compound  symmetry  case  measured  theory  theoretical direct band gap [eV]  median energy of optical excitations [eV]
chalcopyrite MgSiAs2  I-42d  -4.5% biaxial strain in the (100) plane, other dimensions held  unstrained MgSiAs2 (I-42d): band gap = 1.83 eV  r2SCAN0  2.353  6.040